First-principles data

Within PET-MAD-S 1.6 (machine-learned potential), an ordered RuP0.5As0.5(100) slab [Pmn2_1] (thickness t = 9.6 Å) is found to have a surface energy of 1.53 J/m2. Within DFT (PBE), ZrPtSi [F-43m] (remark: doubtful: it includes the strain energy of another functional's geometry) is found to have a formation energy of -1.02 eV/atom. Within DFT (r2SCAN), an Al-on-Si substitution (AlSi) in orthorhombic PtSi [Pnma] (Al doping level: 25%) is found to have a density of states within about 0.4 eV of the Fermi level of 0.192 states/eV per atom. Cu2O [Pn-3m] was studied in SevenNet-l3i5+D3(BJ) (machine-learned potential), where its volume equals 12.6 Å³/atom. When it is measured, the volume is 12.97 Å³/atom (diffraction). The (110) surface of Ti2CoAl3 [P4mm] (8.2 Å film) was studied in RPBE (remark: doubtful: it includes the strain energy of another functional's geometry), where its surface energy equals 1.43 J/m2. Within DFT (PBEsol), a neutral Ge-on-Si antisite (GeSi) in ordered Ge0.5Si0.5O2 [Cmmm] (48-atom host supercell, chemical potentials taken from the elemental phases) is found to have a formation energy of 3.13 eV. Within DFT (PBEsol), a Cr1 Hf1 N3 Ti1(110) slab [I4mm] (thickness t = 6.5 Å) is found to have a density of states within about 0.2 eV of the Fermi level of 0.278 states/eV per atom, a spin polarisation near the Fermi level of 5.18 % and a largest spin moment on one atom of 2.363 μB. Hf1 O4 Si1 [I4_1md] was studied in DFT (PBE), where its calculated band gap equals 3.46 eV. As measured, Hf1 O4 Si1 (amorphous) has a band gap of 6.0 eV. Within DFT (LDA), an In1 Li1 O1(110) slab [P4/mmm] (thickness t = 8.3 Å) is found to have a surface energy of 0.62 J/m2. a β-Ga2O3(100) slab [C2/m] (thickness t = 6.0 Å) was studied in SevenNet-l3i5+D3(BJ) (machine-learned potential), where its surface energy equals 0.68 J/m2. HfZr [P-6m2] was studied in DFT (r2SCAN), where its volume equals 22.9 Å³/atom. Al substituting for Sn (next to 1 C) in Sn2CGe [Cm] (1 in 18) was studied in SevenNet-l3i5 (machine-learned potential), where its substitution energy equals -0.71 eV.